First-principles data

Task: estimate the PET-MAD-S 1.6 (machine-learned potential) result for W2TiSiC4 (P3m1) (+2% biaxial strain in the (0001) plane, other dimensions held).
Answer: lowest optical phonon at the zone centre (negative if imaginary) 74.51 cm⁻¹

Q: What does HISS give for τ-AlMn (+1% [100] uniaxial strain) (remark: doubtful)?
A: The lowest optical phonon at the zone centre (negative if imaginary) is 219.2 cm⁻¹.

Task: estimate the PET-OMat-S (machine-learned potential) result for MnCu2SiS3Te (No. 8) (remark: not the ground state).
Answer: lowest optical phonon at the zone centre (negative if imaginary) 56.10 cm⁻¹

Q: What does PBEsol give for 2H-SiC (sheared by +1.5% between the [1-100] and [11-20] axes)?
A: The lowest optical phonon at the zone centre (negative if imaginary) is 252.1 cm⁻¹, the mean electronic relative permittivity is 7.147 and the long-wavelength refractive index (mean over directions) is 2.673.
As measured, unstrained SiC (2H, P63mc) has a refractive index of 2.6686 (at 500 nm). As measured, unstrained SiC (P63mc) has an electronic permittivity of 6.84 (along c, long-wavelength limit of Cauchy fit to measured indices).